First-principles data

Within SevenNet-0 (machine-learned potential), Mg2WO5 [Cmcm] is found to have a shear modulus (Hill average) of 52.50 GPa, a Young's modulus (Hill average) of 137.0 GPa, a Poisson's ratio (Hill average) of 0.305, a longitudinal speed of sound in a polycrystal of 6.020 km/s, a transverse speed of sound in a polycrystal of 3.191 km/s and an elastic Debye temperature of 456.6 K.
Ti2InSi [P4/mmm] was studied in r2SCAN meta-GGA, where its formation energy equals -0.41 eV per atom.
Within HSE06 hybrid DFT, GaPOSeS2 [P1] is found to have a calculated band gap of 3.65 eV.
Within r2SCAN meta-GGA, Sr4ZnCdBi4 [Cm] (+1.2% biaxial strain in the (001) plane) is found to have an energy relative to the unstrained cell of 1.839 meV/atom and a mean in-plane stress, positive in tension of 0.700 GPa.
potassium metagallate [I$\bar{4}$2d, #122] was studied in DFT-LDA, where its formation energy equals -2.06 eV per atom.
KNaIn$_{2}$Si$_{2}$ [P4mm, #99] was studied in r2SCAN meta-GGA, where its density equals 3.604 g/cm³, its mean distance to the nearest neighbour equals 2.988 Å, its lattice constant a equals 4.505 Å, its lattice constant c equals 7.896 Å and its mean distance from the In site to its 4 nearest neighbours equals 2.802 Å.
Within DFT (PBEsol), W$_{5}$Mo$_{4}$ [C2/m, #12] (remark: without LO-TO splitting) is found to have a highest zone-center phonon of 263 cm⁻¹.
Within DFT-LDA, LiYS$_{2}$ [P$\bar{3}$m1, #164] is found to have a lowest optical phonon at the zone centre (negative if imaginary) of 139.7 cm⁻¹.
Within HSE06 hybrid DFT, CaAuO$_{2}$ [C2/m, #12] is found to have a volume of 14.2 Å³ per atom.
Ru$_{2}$Co [C2/c, #15] was studied in r2SCAN meta-GGA, where its magnetic moment equals 0.55 μB per atom.
LiVCoAl [F$\bar{4}$3m, #216] ((001) plane strained biaxially by +1.2%) was studied in DFT (PBEsol), where its calculated smallest direct gap equals 0.826 eV.
SnHf2SiO8 [Cmmm] was studied in HISS+SOC, where its calculated smallest direct gap equals 4.584 eV.
vacancy-ordered double perovskite cesium tellurium bromide was studied in rSCAN, where its calculated band gap equals 2.23 eV. When it is measured, the optical gap is 2.2 eV (optical).
Within MACE-MPA-0 (machine-learned potential), LuSc$_{2}$N [R$\bar{3}$m, #166] is found to have an elastic constant C44 of 24.46 GPa, a Poisson's ratio (Hill average) of 0.289, a longitudinal speed of sound in a polycrystal of 4.894 km/s, a transverse speed of sound in a polycrystal of 2.665 km/s and an elastic Debye temperature of 328.0 K.
Pb$_{2}$CdS$_{2}$Se [Cm, #8] (biaxially strained by +3% in the (001) plane, cell otherwise fixed) was studied in DFT (PBEsol), where its energy relative to the unstrained cell equals 13.83 meV/atom and its mean in-plane stress, positive in tension equals 2.541 GPa.
NbRu2RhAl2 [P4mm] was studied in optB88-vdW, where its calculated band gap equals 0.00 eV.
RhPtNiAl$_{3}$ [P4mm, #99] was studied in DFT-LDA, where its formation energy equals -0.92 eV per atom.
VFe2 [I4/mmm] was studied in BLYP (remark: doubtful), where its volume equals 12.4 Å³ per atom.
BaVNiP$_{2}$ [I$\bar{4}$m2, #119] was studied in HSE06 hybrid DFT, where its density of states within about 0.2 eV of the Fermi level equals 0.177 states/eV per atom, its spin polarisation near the Fermi level equals 51.75 % and its largest spin moment on one atom equals 1.687 μB.
Within r2SCAN meta-GGA, fluorite-type erbium dihydride ((110) plane strained biaxially by +1%) is found to have a magnetic moment of 0.93 μB per atom.
Within PBEsol+D3(BJ), γ-nitrogen (at 1 GPa) is found to have a volume of 17.0 Å³ per atom.
Ca$_{3}$Ga$_{2}$O$_{6}$ [I4/mmm, #139] (at 6 GPa) was studied in GW (G₀W₀@PBEsol), where its calculated smallest direct gap equals 4.509 eV.
Within BLYP+D3, ordered LiCl$_{0.5}$Br$_{0.5}$ [P$\bar{4}$m2, #115] (at 1 GPa) is found to have a volume of 21.1 Å³ per atom.
Within PET-OMAD-S (machine-learned potential), CsBe$_{4}$As$_{3}$ [P4/mmm, #123] is found to have an elastic constant C44 of 33.74 GPa, a Poisson's ratio (Hill average) of 0.217, a longitudinal speed of sound in a polycrystal of 4.606 km/s, a transverse speed of sound in a polycrystal of 2.770 km/s and an elastic Debye temperature of 347.2 K.